Calculations on TaMoVCrC2 in P4mm with optB88-vdW yield a V/N of 12 A^3/atom. With BEEF-vdW, we obtain for WMo2Cr in F-43m (-2.25% equibiaxial strain in (001)) a V/N of 15 A^3/atom. Calculations on AgInGeS4 in I-4 with PBEsol+D3 yield a harmonic average of the effective mass of holes over crystal directions of 0.422 m0. Calculations on SrCaAl4Pt2Pb2 in Amm2 with HISS yield a B0 of 75 GPa. Calculations on AuCd2InSe4 in Cm with DFT (r2SCAN) yield a formation energy per atom of -0.6 eV/atom. With N12, we obtain for Sn3SiGe4 in Amm2 a D(E) averaged from about 0.2 eV below to about 0.2 eV above EF of 0.076 states/eV per atom. Calculations on Y2AlInBr8 in P-1 (on the lattice of Y2AlInI8) with GW (G0W0 from r2SCAN) yield a theoretical minimum direct energy gap of 4.270 eV. Calculations on Mg2Sc2Ni in I4/mmm with hybrid DFT (HSE06) yield a lowest Γ-point phonon frequency excluding acoustic modes (imaginary reported as negative) of 111.3 cm-1. Calculations on YCuOSe in P4/nmm (at 10 GPa) with DFT (r2SCAN) yield a V/N of 15 A^3/atom. With DFT-PBEsol, we obtain for CdGa4P4Se in R3m a conduction-band effective mass of 0.10 m0. With r2SCAN+D4, we obtain for CdGa2O4 in P-42m (-1.2% biaxial strain in the (001) plane) a theoretical energy gap of 2.1 eV. Measurements on unstrained CdGa2O4 (Fd-3m) find a band gap of 3.5 eV (powder, diffuse reflectance). With N12-SX, we obtain for MgCd4Te5 in I-4m2 a theoretical minimum direct energy gap of 1.810 eV. With DFT-PBEsol, we obtain for YbWO4 in Cmmm (remark: doubtful) a V/N of 13 A^3/atom. Calculations on chromium monocarbide (CrC) in Cmcm with PET-OMat-S (machine-learned potential) (remark: without LO-TO splitting) yield a highest optical phonon frequency at Γ of 667 cm-1. Calculations on As3PSe6 in Pm with PET-OMat-S+D3(BJ) (machine-learned potential) yield a formation energy per atom of -0.1 eV/atom. Calculations on Ta2Zr2VN5 in P-6m2 (in the Ta2Nb2VN5 lattice) with PBEsol+DMFT yield a theoretical energy gap of 0.0 eV. Calculations on Y2ZnIn in P4/mmm (+2.4% uniaxial strain along [001]) with DFT (r2SCAN) yield a mean transverse normal strain of -0.886 %. With r2SCAN+SOC, we obtain for BaCaMg in I4mm a D(E) averaged from about 0.2 eV below to about 0.2 eV above EF of 1.039 states/eV per atom and a mean Fermi velocity ⟨vF⟩ of 3.399 10⁵ m/s. Calculations on SiN2 in Pa-3 (+2% uniaxial strain along [111]) with DFT-PBEsol yield an εs of 11. With SCAN0, we obtain for Au2Ga2Se3Te in C2 a theoretical energy gap of 1.5 eV. With PET-MAD-S 1.6 (machine-learned potential), we obtain for monoclinic dicopper tin trisulfide (under an applied pressure of 9 GPa) a V/N of 18 A^3/atom. Experimentally, Cu2SnS3 (Cc) at ambient pressure has a volume of 20.11 Å³/atom (diffraction). Calculations on cadmium germanium nitride (CdGeN2) in I-4m2 with PET-OMat-S (machine-learned potential) yield a lowest Γ-point phonon frequency excluding acoustic modes (imaginary reported as negative) of -31.32 cm-1. Calculations on Sr2Hf2ZrO8 in C2/m with hybrid DFT (HSE06) yield a formation energy per atom of -3.4 eV/atom. Calculations on lithium selenogallate (LiGaSe2) in P-4m2 with LMBJ (remark: doubtful) yield a harmonic average of the effective mass of holes over crystal directions of 0.708 m0.